Computed values

We ran r²SCAN+D3(BJ)-ATM on Ba2SrWO6 in Fm-3m and found that its volume is 15.8 Å3/atom. We ran r²SCAN on Sr2Ca4TeS5 in C2 and found that its static ε_r is 12.1. When RbVOBrCl3 in P1 is calculated with r²SCAN, the transverse elastic wave velocity in the polycrystal is 1.310 km s⁻¹ and the Debye temperature from elastic constants is 145.1 K. We ran optB86b-vdW on BaSrSb2O4Cl2 in Amm2 and found that its formation energy per atom is -2.33 eV/atom. When CsNaLiTaS4 in I-4 (at 1 GPa) is calculated with PBEsol (remark: without LO-TO splitting), the ω_max(Γ) is 434 cm^-1. We ran PET-OMAD-S (machine-learned potential) on barium zinc tungstate in Fm-3m (biaxially strained by +1.2% in the (110) plane) (remark: without LO-TO splitting) and found that its ω_max(Γ) is 790 cm^-1. Measurements on unstrained Ba2ZnWO6 (Fm-3m) find a highest zone-centre phonon of 822 cm⁻¹ (powder, Raman). When NbMoCN in R3m (at p = 10 GPa) is calculated with PBEsol, the average DOS within approximately ±0.2 eV of the Fermi level is 0.406 states/eV per atom and the mean Fermi velocity ⟨v_F⟩ is 5.238 10⁵ m/s. When HfV₃P₂ in I4mm (biaxially strained by -0.75% in the (110) plane) is calculated with PBEsol+DMFT, the computed energy band gap is 0.00 eV.